Calculated properties

LDA predicts that Ge<sub>2</sub>CO<sub>2</sub> in #119 (-1% biaxial strain parallel to (001)) has a theoretical energy gap of 1.80 eV.
Experiment gives Pb0.5Sr0.5TiO3 (alloy) an optical gap of 3.55 eV (film). PBE gives PbSrTi<sub>2</sub>O<sub>6</sub> in #123 a theoretical energy gap of 1.58 eV.
AM05 gives Au<sub>5</sub>FBr<sub>4</sub> in #139 a theoretical energy gap of 0.00 eV.
r2SCANh gives ZnHg<sub>2</sub>STe<sub>2</sub> in #156 (remark: doubtful: the run may have ended in a false, metastable or unconverged electronic or spin state) a theoretical energy gap of 0.26 eV.
PBEsol predicts that Ti<sub>2</sub>V<sub>4</sub>TaNbSi<sub>8</sub> in #38 (uniaxial [100] strain of -2.4%, laterally clamped) has a theoretical energy gap of 0.00 eV.
HSE06@PBE predicts that Ge<sub>3</sub>Si<sub>3</sub>N<sub>8</sub> in #146 (+1.6% biaxial strain parallel to (0001)) has a theoretical energy gap of 4.27 eV.
In experiments on unstrained Si3N4 (P31c), the optical gap is 5.6 eV (powder, diffuse reflectance edge). HSE06@PBE gives alpha-Si<sub>3</sub>N<sub>4</sub> (+0.8% biaxial strain parallel to (10-10)) a theoretical energy gap of 6.12 eV.
HSE06@PBE predicts that AlB<sub>3</sub>N<sub>3</sub>P in #8 has a theoretical energy gap of 1.40 eV.
BLYP gives ThTiB4 in Cmmm (on the lattice of ThVB4) a theoretical energy gap of 0.00 eV.
r2SCAN+D3(BJ) gives antifluorite Rb<sub>2</sub>Se in #225 a theoretical energy gap of 2.24 eV.
optB88-vdW gives RuNi in #65 a theoretical energy gap of 0.00 eV.
SCAN gives Mo2SeTe3 in P3m1 (+0.75% biaxial strain in the (0001) plane) a theoretical energy gap of 0.64 eV.
PBEsol gives Ni3Fe in R-3m (-1.5% biaxial strain in the (0001) plane) a theoretical energy gap of 0.00 eV.
TPSS predicts that Mg<sub>2</sub>SnSiN<sub>4</sub> in #82 (-3% biaxial strain parallel to (001)) has a theoretical energy gap of 2.28 eV.
PBEsol gives Cs<sub>3</sub>NbAl<sub>2</sub>B<sub>3</sub> in #189 a theoretical energy gap of 0.00 eV.
PBE predicts that W<sub>4</sub>Se<sub>7</sub>S in #8 (-3% biaxial strain parallel to (001)) has a theoretical energy gap of 0.65 eV.